PET-MAD-S 1.6+D3(BJ) (machine-learned potential) run on Sc4AlN5 [C2/m, monoclinic] finished: volume = 10.6 Å³/atom
DFT-PBEsol run on YPb3 [Pm-3m, cubic] finished: volume = 27.6 Å³/atom; vs measured: volume = 27.89 Å³/atom (diffraction)